First-principles data

* chalcopyrite AgInSe2 (space group I-42d), (110) surface, 6.4 Å film: PBEsol+D3(BJ)-ATM γ_surf 0.54 J m⁻²
* trigonal CeOS (space group P3m1): DFT-PBE (remark: doubtful) harmonic mean of the directional hole effective masses 2.595 m_e
* triclinic Ge2SnSiO8 (space group P1): DFT-PBEsol Debye temperature derived from elastic moduli 279.6 K
* Si3N4, (0001) film, about 7 Å thick, with As for the outermost N: HSE06@PBE calculated minimum direct band gap 2.006 eV
* 2H-SiC (space group P63mc): DFT-PBEsol V/N 10.4 Å³/atom; vs experiment: volume = 10.34 Å³/atom (diffraction)
* HfSi4C5 (space group I-4): r2SCANh calculated band gap 2.66 eV
* cubic Mn3Ge (111) surface (space group Pm-3m), 4.1 Å film: DFT-PBE WF 4.70 eV
* tetragonal WMoN2 (110) surface (space group I4mm), 6.0 Å film: DFT-PBE WF 3.85 eV
* thortveitite-type indium germanate (110) surface, 10.5 Å film: DFT-PBEsol γ_surf 0.92 J m⁻²
* hexagonal BaAu2 (11-20) surface (space group P6/mmm), 9.6 Å film: DFT-PBE (remark: doubtful) electronic density of states near the Fermi level (within about 0.2 eV) 0.281 states/eV per atom
* titanium dioxide-II (010) surface, 11.0 Å film: DFT-HSE06 calculated band gap 4.12 eV; vs experiment: TiO2 (Pbcn): band gap = 3.18 eV (powder, nanostructure, valence-loss EELS and UV-VIS diffuse reflectance)
* monoclinic AlGa3Te2Se2 (space group Cm): PBE+D3(BJ) me* 0.14 m_e
* fluorite-type strontium fluoride: DFT-PBE V/N 16.8 Å³/atom; vs experiment: volume = 15.54 Å³/atom (diffraction)
* PdAs2 (space group Pa-3): WC electronic density of states near the Fermi level (within about 0.4 eV) 0.252 states/eV per atom
* trigonal HfTe2 (hafnium ditelluride) (space group P-3m1), 2D slab, 5 layers: revPBE WF 4.63 eV
* trigonal K2BiAsSnS6 (space group P3): DFT-r2SCAN calculated band gap 1.73 eV